First-principles data

formula & symmetry & case & measured & theory & calculated minimum direct band gap [eV] \\
\hline
lanthanum copper oxyselenide & P4/nmm & +3% biaxial strain in the (001) plane, other dimensions held & unstrained LaCuOSe (P4/nmm): band gap = 2.8 eV (direct) & DFT (PBEsol) & 1.370 \\
w-boron nitride & P6$_3$mc & - & BN (hexagonal (layered), P63/mmc): smallest direct gap = 6.42 eV (film, 300 K, photocurrent excitation spectroscopy) & GW (G₀W₀@PBE) & 10.26 \\
silica & P6$_2$22 & +2.4% biaxial strain in the (10-10) plane, other dimensions held & unstrained SiO2 (P42/mnm): optical gap = 8.75 eV (single crystal, 290 K, optical absorption threshold) & optB88-vdW & 5.547 \\
yttrium orthoaluminate & R32 & -2% biaxial strain in the (0001) plane & - & DFT (PBE) & 4.755 \\
Bi2Te2Se & - & sheet, +1.5% biaxial strain in its plane & - & PBE+D3 & 1.178 \\
Al2PAs & R3m & -1.5% uniaxial strain along [1-100], other dimensions held & - & GW (G₀W₀@PBE) & 2.901 \\
Cs$_2$PtC$_2$ & P$\bar{3}$m1 & - & - & HSE06@PBE & 2.099 \\
ordered MoSe$_{0.25}$Te$_{1.75}$ & Pm & -2.4% biaxial strain in the (001) plane & - & rev-vdW-DF2 & 0.700 \\